{"compound": "MgHf", "space_group": "R-3m", "method": "r2SCAN+SOC", "volume [A^3/atom]": 21.8}
{"compound": "tetragonal V2O5", "space_group": "I4/mmm", "method": "r2SCAN meta-GGA", "volume [A^3/atom]": 15.2, "lab value": "V2O5 (Pmmn): volume 12.65 Å³/atom (diffraction)"}
{"compound": "MnP-type NiSi", "space_group": "Pnma", "method": "PET-OMat-S (machine-learned potential)", "volume [A^3/atom]": 12.1, "lab value": "volume 12.09 Å³/atom (diffraction)"}
{"compound": "rhombohedral PdMg", "space_group": "R-3m", "method": "PET-MAD-S 1.6 (machine-learned potential)", "volume [A^3/atom]": 16.3, "lab value": "PdMg (Pm-3m): volume 15.78 Å³/atom (diffraction)"}
{"compound": "rhombohedral InGaS3", "space_group": "R3c", "method": "DFT (PBE)", "volume [A^3/atom]": 20.8}
{"compound": "Ti2SiGe3", "space_group": "C222", "method": "MACE-MPA-0 (machine-learned potential)", "volume [A^3/atom]": 15.5}
{"compound": "orthorhombic In2AlN3", "space_group": "Cmc2_1", "system": "-1.6% biaxial strain in the (100) plane", "method": "PW91", "volume [A^3/atom]": 13.7}
{"compound": "K2As2SnS6", "space_group": "P-3", "method": "rev-vdW-DF2", "volume [A^3/atom]": 26.0, "lab value": "volume 25.59 Å³/atom (293 K, diffraction)"}